Simulation summary

We ran r²SCAN on B20 MnSi (+0.5% [001] uniaxial strain) and found that its density of states within about 0.2 eV of the Fermi level is 0.254 states/eV per atom, its spin polarisation near the Fermi level is -47.15 % and its largest spin moment on one atom is 2.270 μB. In the lab, unstrained MnSi (cubic B20, P213) shows an ordered moment of 0.4 μB (for Mn, 0 K).

When triclinic InSbS4 in P-1, No. 2 is calculated with SevenNet-l3i5 (machine-learned potential), the volume is 25 Å³ per atom.

We ran rev-vdW-DF2 on orthorhombic TaW3Se8 in Pmm2, No. 25 (-0.8% equibiaxial strain in (010)) (remark: doubtful: the average over energy may be far from the value at the Fermi level itself, and can even change the other way) and found that its density of states within about 0.4 eV of the Fermi level is 0.317 states/eV per atom.

We ran r²SCAN on FePt3Ni4 in Immm and found that its energy of formation is -0.2 eV per atom.

We ran r²SCAN on L12 Pt3Ag in Pm-3m (+0.75% uniaxial strain along [111]) and found that its volume is 16 Å³ per atom. Experimentally, unstrained Pt3Ag (Pm-3m) has a volume of 14.83 Å³/atom (diffraction).

We ran PBEsol on Co3Ge in Fm-3m and found that its energy of formation is -0.1 eV per atom.

When trigonal PbFe2Cl6 in P-31m, No. 162 is calculated with r²SCAN, the volume is 24 Å³ per atom.

We ran GW (G0W0@HSE06) on hexagonal LiBa2CuSb2 in P-6m2, No. 187 and found that its theoretical smallest direct gap is 1.201 eV.